DFT results

Q: What does TPSS give for Pb2ZrSnO6 in I4mm (cell parameters taken from Pb2ZrTiO6)?
A: The calculated direct gap Eg,dir is 2.839 eV.

Q: What does r2SCAN+D4 give for MgZn4O5 in I-4m2 (-2.25% uniaxial strain along [001])?
A: The calculated direct gap Eg,dir is 1.568 eV.
Measurements on Zn0.8Mg0.2O (alloy, Fm-3m) find a smallest direct gap of 4.73 eV (film, abstract says band gap).

Task: estimate the PBEsol result for Zn2ScAl3O8 in R-3m.
Answer: calculated direct gap Eg,dir 3.563 eV

Task: estimate the GW (G₀W₀@PBE) result for GeSi3 in R3m (+2% (0001) biaxial strain, out-of-plane dimension fixed).
Answer: calculated direct gap Eg,dir 1.304 eV